DFT results

| crystal | space group | method | result | experiment |
|---|---|---|---|---|
| NiSiP | P2₁/c | PBE | magnetization M 0.00 μB per atom | - |
| Sr₂Mn₂CuP₂N | Immm | r2SCAN | mass density 4.75 g/cc; crystal binding energy relative to isolated atoms 4.01 eV per atom | - |
| PTeO₄F | Cc | r2SCAN | formation energy from the elements -1.92 eV per atom | - |
| Ir3Se5Br | Cm | r²SCAN+rVV10 | formation energy from the elements -0.35 eV per atom | - |
| Si₉O₁₆(OH)₄ | I-4 | r²SCAN+rVV10 | theoretical direct gap Eg^dir 6.42 eV | - |
| LiBaSi2BO7 | C2 | HSE06 | theoretical direct gap Eg^dir 7.85 eV | - |
| Pr₂O₂Te | I4/mmm | r²SCAN+rVV10 | mass density 6.78 g/cc; formation energy with respect to competing phases -185 meV per atom | - |
| LaCuSe₂ | P2₁/c | PBE | atomic volume 23.6 Å3/atom | volume 23.06 Å³/atom (diffraction) |
| CuCrF₆ | P2₁/c | r²SCAN+U | max. atomic moment 2.27 Bohr magnetons; magnetization 0.00 T; min(E_non-FM) − EFM -104 meV per magnetic atom | - |
| K₂HfF₆ | Cmcm | r²SCAN+rVV10 | magnetization M 0.00 μB per atom | - |
| CsCuI₂ | C2/c | HSE06 | theoretical bandgap energy 3.70 eV | - |
| chalcopyrite CuInS₂ | - | HSE06 | theoretical direct gap Eg^dir 1.29 eV; mass density 4.67 g/cc; formation energy with respect to competing phases -80 meV per atom | band gap 1.53 eV (bulk), density 4.75 g/cm³ (chalcopyrite) |